Simulation summary

crystal; space group; case; functional; remark; heat of formation [eV atom⁻¹]; observed
O3PbSn; No. 161; -; LDA; -; -1.72; -
Hg3Se2Te; No. 9; -; PET-OMAD-S+D3(BJ) (machine-learned potential); -; -0.10; -
SrCaCu4Al6; P6/mmm; -; LDA; doubtful: it includes the strain energy of another functional's geometry; -0.31; -
InZr2; No. 12; -; SOGGA; doubtful: it includes the strain energy of another functional's geometry; -0.27; -
WSeTe; C2/m; sheet, 1 layer; r²SCAN+D3(BJ); -; -0.26; -
B2 ScZn; Pm-3m; -; r²SCAN+D3(BJ)-ATM; -; -0.43; formation enthalpy = -0.4301 eV/atom (298 K, high-temperature direct synthesis calorimetry)
HfO6S2TiZr2; No. 5; -; SevenNet-l3i5 (machine-learned potential); -; -2.62; -
AgAl6Cu3Sc2; No. 187; -; r²SCAN; -; -0.34; -
AgCd2Cu3S4Si2Te4; No. 5; -; PBEsol; -; -0.28; -
Cd2P2Ra; No. 164; -; PBEsol; -; -0.54; -
AlAs4BGa4Sb2; No. 8; -; r²SCAN; -; -0.26; -
Al8Ni3Rh; No. 221; -; HSE06; doubtful: it includes the strain energy of another functional's geometry; -0.56; -
ordered Ta0.25Nb0.75Co3; No. 229; -; PBEsol; -; -0.23; -
F2NiSe6; No. 12; -; LDA; -; -0.48; -
MnSb2Sc3Zr3; No. 189; -; BLYP; doubtful: it includes the strain energy of another functional's geometry; -0.46; -
Au2In2Sn; No. 164; -; PBEsol; -; -0.15; -